potassium uranate (No. 139) by DFT-r2SCAN => ΔE_f -2.85 eV per atom [experiment: formation enthalpy = -1921 kJ/mol (298.15 K, National Bureau of Standards evaluation of thermochemical measurements)]
Fe3TiHfSb2 (No. 1) by DFT-HSE06 => ΔE_f 0.02 eV per atom